r2SCAN gives Cs$_{2}$TiMo$_{3}$O$_{12}$(100) (space group C2) an IP of 6.87 eV.
When BaTeO3 (P21/m) is measured, the volume is 18.76 Å³/atom (diffraction). r2SCAN gives BaTeO$_{3}$ (space group R3m) a cell volume per atom of 18.5 Å3/atom.
G₀W₀@r2SCAN gives KBa$_{2}$Nb$_{4}$O$_{12}$ (space group I4/mmm) a Fermi-level band narrowing in r2SCAN-based single-shot GW of 2 %, a width of the occupied bands in r²SCAN-based single-shot GW of 0.49 eV and a G_0W_0(r²SCAN) QP spectral weight Z at the Fermi energy of 0.63.
r2SCAN+rVV10 predicts that Cd$_{3}$Ge$_{2}$Te$_{3}$Se$_{2}$ (space group R3m) has a magnetization M of 0.00 μ_B/atom.
r2SCAN gives LaAlS$_{3}$ (space group Pnma) a cell volume per atom of 20.1 Å3/atom.
HSE06+D3 gives GaTeI (space group Pnnm) a calculated bandgap of 2.38 eV.
As measured, SiS (phase not stated) has a density of 1.853 g/cm³ (288 K). r2SCAN gives SiS (space group Pmma) a density ρ of 1.98 g/cc, an energy above the lowest-energy combination of other phases of 87 meV/atom and a cohesive energy (E$_{coh}$) of 4.29 eV atom⁻¹.
HSE06 gives Na$_{3}$Ba$_{2}$NbP$_{4}$ (space group P-3m1) a calculated direct gap E$_{g}$^dir of 0.99 eV, a density ρ of 3.36 g/cc and an energy above the lowest-energy combination of other phases of 80 meV/atom.
r2SCAN gives SrYNiO$_{4}$ (space group I4mm) a magnetization M of 0.00 μ_B/atom.
r2SCAN predicts that Ba9Sn5Br16 (space group R-3m) has a cell volume per atom of 37.1 Å3/atom.
Experiment gives CaMg2 (P63/mmc) a volume of 28.62 Å³/atom (diffraction). r2SCAN predicts that CaMg$_{2}$ (space group I4/mmm) has a cell volume per atom of 28.1 Å3/atom.
MPB, on r2SCAN with the gap of HSE06 predicts that GaAl6Sb7 (space group R3) has a minimum pitch between two waveguides at 1310 nm of 915 nm.
r2SCAN predicts that LiYTi$_{2}$O$_{6}$ (space group Pmc2$_{1}$) has a shear modulus G of 79 GPa and an E of 202 GPa.
HSE06 gives TlCa$_{2}$I$_{5}$ (space group Cmcm) a calculated bandgap of 4.34 eV.
r2SCAN, from the optical spectrum gives Ac2Nb2O7 (space group Fd-3m) a free-carrier plasma energy of 1.02 eV.
OFR2 gives Fe$_{2}$NiSi (space group Fm-3m) a cell volume per atom of 10.5 Å3/atom.
r2SCAN+rVV10 gives ordered Hg$_{0.4}$Cd$_{0.4}$Zn$_{0.2}$Te (space group I-4m2) a cell volume per atom of 33.3 Å3/atom.
a photodiode's simulation (drift-diffusion, with HSE06's gap and AMSET on r2SCAN's bands) predicts that PbGa$_{2}$O$_{5}$ (space group C2/c) (wavelength: 355, thickness: 2000, diameter: 80, bias: 5, gap: HSE06, bands: semilocal) has a photodetector bandwidth of 6.63 GHz, a QE at 355 nm of 100 %, a η × f$_{3dB}$ of 6.63 GHz and a photocurrent density at saturation of 835.7 A/cm².
HSE06 gives Gd2TiO5 (space group Pnma) a calculated direct gap E$_{g}$^dir of 5.25 eV and a calculated band gap including spin-orbit coupling of 5.13 eV.
r2SCAN predicts that the (40-3) surface of Zr8Re (space group C2/m) has a γ$_{surf}$ of 1.72 J m-2.
r2SCAN gives MgAs$_{4}$(112) (space group P4$_{1}$2$_{1}$2) a γ$_{surf}$ of 0.71 J m-2.
r2SCAN gives Cu$_{4}$AlSi (space group P3m1) a magnetization M of 0.00 μ_B/atom.
r2SCAN+U predicts that RbNiO$_{2}$ (space group Pbca) has a density ρ of 4.56 g/cc and an energy above the lowest-energy combination of other phases of 56 meV/atom.
r2SCAN predicts that Mg2VCO2 (space group I4/mmm) has a density ρ of 4.30 g/cc, an energy above the lowest-energy combination of other phases of 80 meV/atom, a cohesive energy (E$_{coh}$) of 5.67 eV atom⁻¹ and a N(E$_{F}$) of 0.16 per eV per atom.